Within HSE06, tetragonal SrIr2As2 [No. 139] (remark: without LO-TO splitting) is found to have a maximum zone-center phonon frequency (no LO-TO splitting) of 273 cm-1.
orthorhombic Ga2AlP3 [No. 25] was studied in GGA-PBEsol (remark: without LO-TO splitting), where its maximum zone-center phonon frequency (no LO-TO splitting) equals 446 cm-1.
Within rev-vdW-DF2, tetragonal Pd5GaP [No. 123] is found to have an average volume per atom of 15 A^3/atom.
tetragonal Ba4GeP [No. 123] was studied in HSE06 (remark: doubtful: it includes the strain energy of another functional's geometry), where its formation energy per atom equals -0.7 eV per atom.
trigonal Ba3OS2 [No. 164] was studied in LAK, where its hole eff. mass (directional harmonic avg.) equals 0.756 m0.
AlFeB2O6 [R-3] was studied in HISS (remark: not the ground state), where its computed band gap equals 4.8 eV.
As measured, unstrained CuInS2 (I-42d) has a volume of 21.22 Å³/atom (diffraction). Within HSE06, CuAu-ordered copper indium disulfide [No. 115] (ε_biax = +3% in the (100) plane) is found to have an average volume per atom of 22 A^3/atom.
tetragonal Ti5TaSb2 [No. 115] was studied in GGA-PBEsol, where its min. optical phonon freq. at Γ (imag. as negative) equals 85.42 cm-1.
Within HISS, orthorhombic Zr4RuCu [No. 65] (+1% equibiaxial strain in (100), other strain components zero) is found to have a computed band gap of 0.0 eV.
tetragonal BaAl3Si [No. 107] was studied in GGA-PBEsol, where its product of resistivity and electron mean free path in the ab plane equals 15.77 10⁻¹⁶ Ω m², its c-axis resistivity–mean free path product equals 27.26 10⁻¹⁶ Ω m², its ν (Hill average) equals 0.255, its longitudinal wave speed cL in a polycrystal equals 5.323 km s⁻¹, its transverse wave speed cT in a polycrystalline solid equals 3.051 km s⁻¹ and its Debye characteristic temperature from elastic data equals 361.0 K.
Within r²SCAN, NbRh2Hg [I4/mmm] (remark: without LO-TO splitting) is found to have a maximum zone-center phonon frequency (no LO-TO splitting) of 184 cm-1.
Within HISS+SOC, tetragonal BeHg4Se5 [No. 82] is found to have a computed direct band gap of 0.854 eV.